Simulation summary

BLYP run on ClFeO, 2D sheet (remark: not the ground state) finished: magnetization M = 1.6 μB per atom
WC run on perovskite LaNiO3 in R-3c finished: magnetization M = 0.1 μB per atom
DFT (PBEsol) run on MnSe2O6 in P21/c, +1.5% uniaxial strain along [001] finished: magnetization M = 0.3 μB per atom
PW91 run on Mn6FeNi7 in P4/mmm, -3% biaxial strain in the (001) plane finished: magnetization M = 2.2 μB per atom
DFT (PBE) run on orthorhombic CoFeNiPt in Pmm2, [010] axis strained uniaxially by +0.8% finished: magnetization M = 1.4 μB per atom; vs expt.: unstrained Fe0.25Co0.25Ni0.25Pt0.25 (alloy, Fm-3m): saturation moment per atom = 1.464 μB (magnetization isotherm at 50 K)
DFT (PBE) run on GdFeO3-type LaO3V, antiferromagnetic order between adjacent (001) planes finished: magnetization M = 0.0 μB per atom
DFT (LDA) run on trigonal B8FeW3 in P3m1 finished: magnetization M = 0.1 μB per atom
AM05 run on orthorhombic BaCaO6Ru2 in Amm2 finished: magnetization M = 0.3 μB per atom